Simulation summary

Q: What does PBE0@PBE give for Al2PAs in R3m ((0001)-plane biaxial strain: -0.5%)?
A: The calculated minimum direct band gap is 3.633 eV.

Task: estimate the LAK result for Sr2ZrTiO6 in Pmm2 (remark: doubtful: it includes the strain energy of another functional's geometry).
Answer: ΔHf -3.53 eV per atom

Q: What does DFT (PBEsol) give for PbCdTe2 in P3m1?
A: The calculated E_gap is 0.69 eV.

Q: What does PET-OMAD-S (machine-learned potential) give for Hf3Zr5N8 in P-6m2 (under uniaxial strain of +1.5% in the [0001] direction)?
A: The average volume per atom is 11.7 Å³ per atom.

Task: estimate the DFT (PBE) result for Ba2ZrTiO6 in P4/mmm (+1% biaxial strain in the (100) plane).
Answer: total energy per atom referenced to zero strain 2.531 meV/atom and average in-plane stress (tensile positive) 3.075 GPa

Task: estimate the rSCAN result for AuAg3In in R3m (-1.5% biaxial strain in the (0001) plane) (remark: doubtful).
Answer: DOS within ~0.2 eV of EF 0.316 states/eV per atom

Task: estimate the HSE06@PBE result for a sheet of molybdenum diselenide (MoSe2) (remark: doubtful: the step to a band edge, which was taken from another method's bands, may not hold here).
Answer: CBM depth below vacuum 3.31 eV

Q: What does r2SCAN+D3(BJ)-ATM give for magnesium telluride (MgTe) in Fm-3m (P3221 starting geometry)?
A: The Hill shear modulus is 35.69 GPa, the modulus of elasticity (Hill average) is 87.13 GPa and the energy difference ΔE vs. the rock salt (B1) structure is 1.40 meV/atom.

Task: estimate the mBJ result for Ru4Ge3Si in R3 ((0001)-plane biaxial strain: +1%).
Answer: calculated minimum direct band gap 0.273 eV

Q: What does DFT (PBEsol) give for InGaAl2Se6 in R3 (under uniaxial strain of +1% in the [11-20] direction)?
A: The average lateral strain is -0.301 %.

Task: estimate the DFT (PBE) result for NiGe in P213 (remark: doubtful: it includes the strain energy of another functional's geometry).
Answer: ΔHf -0.14 eV per atom

Q: What does DFT (PBE) give for KLaNb2O6 in P4/mmm ((100)-plane biaxial strain: +1%)?
A: The average volume per atom is 13.5 Å³ per atom.

Q: What does PET-OMAD-S+D3(BJ) (machine-learned potential) give for In3GaSe4 in Cm?
A: The average volume per atom is 26.2 Å³ per atom.

Q: What does DFT (PBEsol) give for FeIr3 in Pm-3m (remark: doubtful)?
A: The net magnetic moment μ is 0.20 μB/atom.

Task: estimate the MACE-MPA-0 (machine-learned potential) result for Zn2In2O5 in P6_3/mmc.
Answer: lowest optical-branch frequency at the BZ center (negative for an imaginary mode) 34.62 1/cm

Q: What does DFT (PBE) give for Heusler MnNi2Ge?
A: The DOS within ~0.2 eV of EF is 0.672 states/eV per atom, the mean carrier speed at the Fermi energy is 4.053 10⁵ m/s, the spin polarization near EF is -23.87 % and the maximum local spin moment is 3.356 μ_B.

Q: What does DFT (PBE) give for CoCuAl2 in P4/mmm?
A: The DOS within ~0.2 eV of EF is 0.361 states/eV per atom, the mean carrier speed at the Fermi energy is 5.984 10⁵ m/s, the spin polarization near EF is 1.93 % and the maximum local spin moment is 0.528 μ_B.

Task: estimate the DFT (PBE) result for Ga2SeS in R3m.
Answer: average electron effective mass 0.16 m₀

Q: What does MACE-MPA-0+D3(BJ) (machine-learned potential) give for HfZrGe2O8 in I-4?
A: The bulk modulus B0 is 220 GPa.

Q: What does r2SCAN+rVV10 give for V2OTeI2 in Pmm2?
A: The DOS within ~0.2 eV of EF is 0.909 states/eV per atom.

Task: estimate the PBE+U result for GdRuGe in Pnma.
Answer: maximum local spin moment 6.940 μ_B

Task: estimate the DFT (PBEsol) result for TaGe2 in I4/mmm (remark: without LO-TO splitting).
Answer: ω_max(Γ) 227 1/cm

Task: estimate the DFT (PBEsol) result for Ge2SSe3 in C2 ((100)-plane biaxial strain: +1%).
Answer: calculated minimum direct band gap 1.859 eV

Q: What does SevenNet-0 (machine-learned potential) give for Zn2InAl3O8 in Cm ((010)-plane biaxial strain: -4.5%)?
A: The average volume per atom is 10.4 Å³ per atom.

Q: What does DFT (PBEsol) give for MnPt5Ni6 in P4/mmm?
A: The ΔHf is -0.06 eV per atom.

Q: What does DFT-LDA give for ZrSnTe4 in P3m1?
A: The DOS within ~0.2 eV of EF is 0.441 states/eV per atom.

Q: What does SevenNet-l3i5 (machine-learned potential) give for Ni4Cd3Si3 in Pm?
A: The bulk modulus B0 is 100 GPa.

Q: What does DFT (PBEsol) give for K2NiF4-type Ba2RuO4 in I4/mmm (-2% uniaxial strain along [100])?
A: The average volume per atom is 14.8 Å³ per atom.

Q: What does DFT-LDA give for Sc2GaAlN4 in P3m1?
A: The harmonic mean of the directional hole effective masses is 3.192 m₀.

Q: What does PET-OMAD-S+D3(BJ) (machine-learned potential) give for rhombohedral aluminum fluoride (P = 2 GPa)?
A: The average volume per atom is 10.2 Å³ per atom.
As measured, AlF3 (R-3c) at ambient pressure has a volume of 10.90 Å³/atom (diffraction).

Q: What does DFT (PBEsol) give for CoSi in P63/mmc (started as wurtzite)?
A: The DOS within ~0.2 eV of EF is 0.845 states/eV per atom and the total energy with respect to the P213 structure is 786.5 meV/atom.

Q: What does r2SCAN meta-GGA give for NaAlSi in P4/nmm (+2.25% biaxial strain in the (001) plane)?
A: The lowest optical-branch frequency at the BZ center (negative for an imaginary mode) is 113.9 1/cm.